Calculated properties

PbCaTa$_{2}$O$_{6}$ (I$\bar{4}$2m, no. 121)
functional: PBEsol
volume: 13 Å³/atom

PbHfO$_{3}$ (I4/m, no. 87)
functional: r²SCANh
computed band gap E$_{g}$: 3.5 eV
experiment: PbHfO3 (perovskite, Pbam): band gap 3.4 eV (optical measurement)

GeHfO$_{4}$ (P6$_{3}$mc, no. 186)
functional: r2SCAN
crystallographic density D$_{x}$: 3.464 g/cm3
average nearest-neighbour interatomic distance: 1.765 Å
a-axis lattice constant: 5.981 Å
lattice constant c: 9.750 Å
average distance from the Hf site to its 4 nearest neighbors: 1.928 Å

Zn$_{6}$S$_{3}$SeTe$_{2}$ (Pmm2, no. 25)
functional: HSE06@PBE
computed lowest direct bandgap: 2.089 eV